Computed values

PW91 predicts that the PtSi2Zr (100) surface (Pmn2_1, #31) (4.1-Å-thick slab) has a work function of 4.37 eV.
In the lab, the (110) surface of Nb (Im-3m) shows a work function of 4.63 eV ((110) face). DFT (LDA) predicts that the bcc niobium (110) surface (11.7-Å-thick slab) has a work function of 4.76 eV.